{"compound": "rhombohedral germanium monoselenide", "space_group": "R3m, rhombohedral", "experiment": "GeSe (Pnma): volume = 22.91 Å³/atom (diffraction)", "method": "PET-MAD-S 1.6 (machine-learned potential)", "remark": "doubtful: it relaxed to a cell whose proportions differ from the given one's by over 8%", "volume per atom [Å³ per atom]": 23.6}
{"compound": "In10GaGe", "space_group": "C2, monoclinic", "method": "DFT-r2SCAN", "density of states within about 0.4 eV of the Fermi energy [states/eV per atom]": 0.441}
{"compound": "galena (PbS)", "space_group": "Fm-3m", "system": "+1.5% biaxial strain in the (001) plane", "experiment": "unstrained PbS (Fm-3m): highest zone-centre phonon = 65 cm⁻¹ (at 300 K)", "method": "DFT-PBE", "remark": "without LO-TO splitting", "maximum zone-center phonon frequency (no LO-TO splitting) [1/cm]": 40}
{"compound": "Na2CoNiO4", "space_group": "P-3m1, trigonal", "system": "+0.8% biaxial strain in the (0001) plane", "method": "DFT-PBEsol", "net spin moment [μB/atom]": 0.13}